compound & space group & system & experimental value & functional & result \\
\hline
LiNi2Sn & Fm-3m & - & volume = 13.25 Å³/atom (diffraction) & r2SCAN & mean atomic volume 13.1 A^3/atom \\
lithium hexafluorophosphate (LiPF6) & R-3 & - & - & an optimally tuned hybrid & calculated electronic band gap 15.33 eV \\
PdRb2Se2 & Immm & - & - & HSE06 & calculated smallest direct gap 2.48 eV \\
FeScSi & Pnma & - & - & r2SCAN & largest site-resolved magnetic moment 2.43 μB; volume magnetization μ_0M 0.00 T; modulus of the electron spin polarization P(E_F) 0.0 %; magnetic energy difference ΔE = E_other − E_FM (lowest-energy other order) -38 meV per magnetic atom \\
BiBO3 & Pna21 & - & - & r²SCAN+rVV10 & total magnetic moment per atom 0.00 μ_B/atom \\
Pb2Ag2Ba & I4/mmm & - & - & r2SCAN & density 8.78 g/cm³; formation energy ΔE_cp relative to the most competing phases 53 meV/atom; cohesive energy of the solid 3.02 eV per atom; density of states at the Fermi level 0.36 per eV per atom \\
tribarium diarsenate (Ba3(AsO4)2) & R-3m & gap: HSE06, wavelength: 589, thickness: 500 & - & r²SCAN with independent particles and HSE06's gap, at long wavelengths & long-wavelength refractive index (IPA) 1.79; static birefringence Δn (IPA) 0.013 \\
Zn5La & P6/mmm & - & - & r2SCAN & density 7.22 g/cm³; formation energy ΔE_cp relative to the most competing phases 1 meV/atom; cohesive energy of the solid 2.23 eV per atom; density of states at the Fermi level 0.34 per eV per atom \\
GaCo3Ce2 & R-3m & - & - & PBE & density 9.16 g/cm³; formation energy ΔE_cp relative to the most competing phases 75 meV/atom; cohesive energy of the solid 4.73 eV per atom; density of states at the Fermi level 1.34 per eV per atom \\
AuKCl3 & C2/m & - & - & HSEsol & heat of formation -1.08 eV per atom \\
VZnAgO4 & Pc & - & - & LAK & calculated E_g (LAK) 2.79 eV \\
LiBa2As & P63/mmc & - & - & PBE & total magnetic moment per atom 0.09 μ_B/atom \\
USi & Pnma & - & - & r2SCAN & largest site-resolved magnetic moment 1.00 μB; volume magnetization μ_0M 0.00 T; modulus of the electron spin polarization P(E_F) 0.0 %; magnetic energy difference ΔE = E_other − E_FM (lowest-energy other order) -29 meV per magnetic atom \\
NbSe2Cl2 & C2/m & - & - & vdW-DF-cx & calculated ΔE (lowest direct gap − fundamental gap, free-standing 1L) 0.00 eV; isolated-layer ionization energy IE (work function if metallic) 5.32 eV; work function difference ΔΦ between the two faces of a free-standing layer 0.00 eV; calculated band gap increase from bulk to freestanding monolayer 0.65 eV; areal magnetization of an isolated monolayer 0 μB per nm² \\
KBaYCl6 & P-6 & - & - & r²SCANh & mean atomic volume 25.6 A^3/atom \\
Th3C & P-3m1 & - & - & r2SCAN & density 11.27 g/cm³; cohesive energy of the solid 6.55 eV per atom; density of states at the Fermi level 1.03 per eV per atom \\